First-principles data

crystal & space group & case & theory & average volume per atom [Å3/atom] & measured \\
\hline
ilmenite sodium niobate & - & - & SevenNet-0 (machine-learned potential) & 13.5 & volume = 12.83 Å³/atom (diffraction) \\
orthorhombic Co7Ni & Pmm2 & (001) biaxial strain, ε = +1.5% & MEAM (force field) & 11.2 & - \\
diamond-cubic tin & - & at 1.5 GPa & DFT-LDA & 32.9 & Sn (Fd-3m) at ambient pressure: volume = 34.19 Å³/atom (diffraction) \\
tetragonal AlTaO4 (aluminum tantalate) & P-4m2 & - & SevenNet-l3i5 (machine-learned potential) & 10.1 & AlTaO4 (C2/m): volume = 11.73 Å³/atom (diffraction) \\